Formula, Space group, System, Functional, Remark, Result, measured
Br₆CsRbSn, F4̄3m, -, PBE+D3(BJ), -, volume 35 Å³/atom, -
manganese phosphorus trisulfide (MnPS₃), C2/m, -, MS2, -, calculated Eg 1.6 eV, "optical gap = 2.94 eV (with localised transitions between d levels at lower energies, at 5 K)"
half-Heusler CuMgSb, F4̄3m, -, PBE, -, length of lattice vector a 6.252 angstrom; calculated density 5.698 g/cm³; avg. NN distance rNN 2.707 angstrom, a = 6.152 Å (cubic fluorite-like)
hcp cadmium metal, P6₃/mmc, at 8 GPa, WC, -, "density of states within about 0.2 eV of the Fermi energy 0.186 states/eV per atom; mean Fermi speed 15.04 10⁵ m/s; polarization-averaged intraband plasma energy 8.264 eV; free-carrier plasma energy in the ab plane 7.587 eV; ħω_p,c 9.473 eV; ρ × λ (directional average) 11.72 10⁻¹⁶ Ω m²", -
BBe₂F₂KO₃, R3̄c, under uniaxial strain of -1.2% in the [0001] direction, PBEsol, -, length of lattice vector a 4.434 angstrom; unit cell dimension c 37.20 angstrom; calculated density 2.421 g/cm³; avg. NN distance rNN 1.595 angstrom; shortest F–X distance (X in the first shell) 1.529 angstrom; maximum distance from F to its first-shell neighbors 1.529 angstrom, "unstrained BBe2F2KO3 (R-3c): a = 4.422, c = 37.524 Å (298 K, diffraction); unstrained BBe2F2KO3 (R32): density = 2.4 g/cm³ (single crystal)"
GaInSeTe, P2/m, under uniaxial strain of +0.8% in the [001] direction, r2SCAN, -, maximum distance from Se to its first-shell neighbors 3.202 angstrom; average lateral strain -0.226 %, -
HfTi2SiO8, Pm, -, r2SCAN, -, shortest Si–X distance (X in the first shell) 1.747 angstrom; maximum distance from Si to its first-shell neighbors 1.894 angstrom, -
wurtzite boron nitride, -, -0.75% equibiaxial strain in (0001), PET-OMAD-S (machine-learned potential), -, volume 6 Å³/atom, unstrained BN (F-43m): volume = 5.91 Å³/atom (diffraction)
Mo2ReS5Se, -, sheet, PBE, -, length of lattice vector a 3.287 angstrom; length of lattice vector b 16.70 angstrom; avg. NN distance rNN 2.411 angstrom; thickness t measured between outermost atomic centres 3.249 angstrom, -
CNTiV, R3m, under uniaxial strain of -1% in the [11̄00] direction, PET-OMat-S (machine-learned potential), -, E_strain 1.087 meV/atom; σ_uniaxial (tensile > 0) -3.786 GPa, -
Ca₂MnO₈Ti₂, C2/m, +2% equibiaxial strain in (001), r²SCANh, "doubtful: the step to a band edge, which was taken from another method's bands, may not hold here", calculated Eg 3.6 eV, -
Ga₂GeTe₄, R3m, -0.8% equibiaxial strain in (0001), rev-vdW-DF2, -, E_strain 1.035 meV/atom; direction-averaged in-plane stress σip (positive for tension) -0.774 GPa, -
O₆Sc₃Y, R3, +4.5% equibiaxial strain in (112̄0), PET-OMat-S (machine-learned potential), -, E_strain 35.94 meV/atom; direction-averaged in-plane stress σip (positive for tension) 9.437 GPa, -
Li4CaCdGe2, R-3m, -, PBE+rVV10L, -, formation energy from the elements -0.3 eV atom⁻¹, -
In3GaAl2N6, Cm, -1% uniaxial strain along [100], PBEsol, -, length of lattice vector a 17.08 angstrom; length of lattice vector b 3.332 angstrom; unit cell dimension c 5.468 angstrom; calculated density 5.894 g/cm³; avg. NN distance rNN 1.957 angstrom; shortest N–X distance (X in the first shell) 1.868 angstrom, -
C₃Si₅, Cm, -, PBEsol, -, volume 13 Å³/atom, -
MnReSb₂Yb, P3m1, at 1 GPa, MS2, doubtful, volume 22 Å³/atom, -
GaInN₅Sc₃, Cm, +2.4% equibiaxial strain in (001), revPBE, -, calculated Eg 1.1 eV, -
AlIn₂N₆Sc₃, C2/m, -1.5% equibiaxial strain in (001), PBE, -, maximum distance from In to its first-shell neighbors 2.323 angstrom; (001) out-of-plane strain 0.900 %, -
Li2AgNbO4, P-6m2, at 8 GPa, PBE, -, density of states within about 0.2 eV of the Fermi energy 0.196 states/eV per atom, -
14H-silicon carbide, -, -1.5% equibiaxial strain in (101̄0), Vashishta (force field), -, volume 10 Å³/atom, unstrained SiC (P3m1): volume = 10.35 Å³/atom (diffraction)
SeTeZn₂, P3m1, -, r²SCANh, -, calculated direct band gap 1.496 eV, "ZnSe0.5Te0.5 (alloy, F-43m): band gap = 2.12 eV"
Cd2Mg6S5Se3, P3m1, -1.5% biaxial strain in the (0001) plane, PBEsol, -, orientationally averaged effective hole mass (harmonic average) 0.418 mₑ; E_strain 3.308 meV/atom; direction-averaged in-plane stress σip (positive for tension) -1.400 GPa, -
AgCu₂Ni, Cm, -, EAM (force field), -, Voigt–Reuss–Hill shear modulus 18.98 GPa; isotropic Young's modulus in the Voigt–Reuss–Hill (VRH) scheme 53.91 GPa; Poisson's ratio (Voigt–Reuss–Hill average) 0.420; longitudinal wave velocity of the polycrystalline aggregate 3.886 km/s; aggregate shear-wave velocity VS 1.441 km/s; Debye temperature (elastic) 205.4 K, -